formula	space group	case	functional	remark	bulk modulus K [GPa]	expt.
Fe4Ni5	I4/mmm, no. 139	-	MACE-MPA-0 (machine-learned potential)	doubtful: the cell is unstable against strain in DFT	181	-
Rb3NiH6	Fm-3m	-	hybrid DFT (HSE06)	-	18	-
NaBaZnSb	F-43m	-	DFT-PBEsol	-	28	-
Sr4Zr3O10	I4/mmm	-	rigid-ion Morse (force field)	-	148	-
MgY	Pm-3m	on the lattice of MgLa	MACE-MPA-0 (machine-learned potential)	-	28	unstrained MgY (Pm-3m): bulk modulus 42 GPa (Voigt average from measured stiffnesses)
NbW6Al	P4/mmm, no. 123	-	MACE-MPA-0 (machine-learned potential)	-	299	-
GaSe	Fm-3m, no. 225	-	hybrid DFT (HSE06)	-	66	GaSe (P-6m2): bulk modulus 34 GPa (give or take 2, by compression)
Nb3Cu	Cmmm, no. 65	-	DFT-PBEsol	-	176	-
TiRu2Al5	Pmmm, no. 47	-	MACE-MPA-0 (machine-learned potential)	-	157	-
Nb8V	I4/mmm, no. 139	-	PET-MAD-S 1.6 (machine-learned potential)	-	118	-
SrCuSi2	Cmcm, no. 63	-	SevenNet-0 (machine-learned potential)	-	66	-
Mn2Co4Pd	R3m, no. 160	-	MACE-MPA-0 (machine-learned potential)	-	138	-
fcc Pd	-	-	GFN1-xTB (tight binding)	-	149	bulk modulus 181 GPa (fcc)
C10H10AuN2Te8	P-1, no. 2	-	rVV10	-	13	-
C6H4F4Cl2N2	P-1, no. 2	-	rVV10	-	12	-
MgScS2	R-3m, no. 166	-	hybrid DFT (HSE06)	-	92	-
TaWB	P4/mbm, no. 127	-	DFT-PBEsol	-	297	-
LiGaCl4	I-4	-	DFT-PBEsol	-	5	-
Sr2NI	R-3m, no. 166	-	DFT (r2SCAN)	-	46	-
Li3SbO4	P-43n, no. 218	-	MACE-MPA-0 (machine-learned potential)	-	50	-
MnFePdNi5	Amm2, no. 38	-	DFT (r2SCAN)	-	191	-
YSc3O6	R-3, no. 148	-	MACE-MPA-0 (machine-learned potential)	-	129	-
CdCrRh2	P4/mmm	-	DFT (r2SCAN)	doubtful: a missing or small moment may come from starting with too little spin, or none	196	-
In3AuAl3Ge2	P-62m, no. 189	-	DFT-PBEsol	-	73	-